Al2BP3 in P3m1, biaxially strained by -0.5% in the (0001) plane; DFT (r2SCAN); strain normal to the (0001) plane 0.211 %
WAl in Fd-3m; hybrid DFT (HSE06); lowest optical phonon at the zone centre (negative if imaginary) 151.7 cm⁻¹
CaCu4In in F-43m; DFT (r2SCAN); Poisson's ratio (Hill average) 0.312; longitudinal speed of sound in a polycrystal 4.558 km/s; transverse speed of sound in a polycrystal 2.381 km/s; elastic Debye temperature 317.8 K
Sc3CdGa2 in P4/mmm; GAM; density of states within about 0.2 eV of the Fermi level 0.645 states/eV per atom
LiVCoAl in F-43m; DFT-PBEsol; volume 11.6 Å³ per atom
MgHgSe2 in I-42d, uniaxial [001] strain of +2%; DFT (LDA) (remark: without LO-TO splitting); top optical phonon 308 cm⁻¹
RbRhTe2 in R-3m; hybrid DFT (HSE06); theoretical smallest direct gap 1.263 eV
Pb4SSe2Te in P4/mmm; DFT (r2SCAN); volume 30.2 Å³ per atom
ScInPbI6 in P312; DFT (LDA); bulk modulus 20 GPa
Cu2CdSiS4 in Pmn21; DFT (r2SCAN); volume 19.1 Å³ per atom [experiment: volume 19.24 Å³/atom (diffraction)]
InAl5GaP4Sb3 in Cm; PET-OMat-S+D3(BJ) (machine-learned potential); longitudinal speed of sound in a polycrystal 5.268 km/s; transverse speed of sound in a polycrystal 2.918 km/s; elastic Debye temperature 334.5 K
TaZn2Si in P4/mmm; PET-OMat-S (machine-learned potential); bulk modulus 132 GPa
ZrSn2S3Se3 in P3m1, uniaxial [11-20] strain of -0.75%; HSE06+D3(BJ) (remark: without LO-TO splitting); top optical phonon 351 cm⁻¹
Mo2N in P-31m; DFT (r2SCAN); volume 12.2 Å³ per atom [experiment: Mo2N (I41/amd): volume 11.76 Å³/atom (diffraction)]
CdPtH6 in R-3; DFT (r2SCAN) (remark: without LO-TO splitting); top optical phonon 2175 cm⁻¹
YTiAg4 in Cmmm, same cell size and shape as YScAg4; optB88-vdW; density of states within about 0.2 eV of the Fermi level 0.626 states/eV per atom; spin polarisation near the Fermi level 25.30 %; largest spin moment on one atom 0.829 μB